First-principles data

[SCAN] Al1 Mo1 N2 in P-3m1, #164: calculated band-gap energy = 0.0 eV
[PBE] Co2 Ir1 Ru1 in C2/m, #12, +0.8% uniaxial strain along [010] (remark: doubtful): magnetic moment per atom = 0.6 Bohr magnetons per atom
[LDA] S1 Si1 Zr1 in P4/nmm, #129, -1% biaxial strain in the (001) plane: mean atomic volume = 16 A^3/atom; vs experimental value: unstrained S1 Si1 Zr1 (P4/nmm): volume 16.95 Å³/atom (diffraction)
[revPBE] Na4Br3Cl in Pm-3m, on the lattice of Ag4Br3Cl: harmonic average of the effective mass of holes over crystal directions = 1.059 mₑ
[RPBE] ordered MgTe0.25Se0.75 in R3m, #160: mean atomic volume = 30 A^3/atom
[rev-vdW-DF2] α-SnO in P4/nmm, +1.2% biaxial strain in the (001) plane: mean atomic volume = 18 A^3/atom; vs experimental value: unstrained SnO (P4/nmm): volume 17.48 Å³/atom (diffraction)
[LDA] Al2 Ga1 In1 N4 in I-4, #82, -1.2% uniaxial strain along [100]: static εr = 10
[rVV10] C1 Cl2 Ga2 in P-3m1, #164: DOS within ~0.2 eV of EF = 0.118 states/eV per atom
[HSE03] GeSb2STe3, sheet, +3% uniaxial strain in its plane, at right angles to a shortest lattice vector: calculated Eg^dir = 0.472 eV
[PBEsol] ordered Sc0.75Al0.25N in P4/mmm, #123: lowest optical phonon frequency at Γ (imaginary shown as negative) = 79.24 cm⁻¹
[PBEsol] Ga1 N4 Sc2 Y1 in Pmmm, #47: lowest optical phonon frequency at Γ (imaginary shown as negative) = -117.9 cm⁻¹
[LAK] In1 N1, -2.25% biaxial strain in the (0001) plane: mean atomic volume = 16 A^3/atom; vs experimental value: unstrained In1 N1 (P63mc): volume 15.39 Å³/atom (diffraction)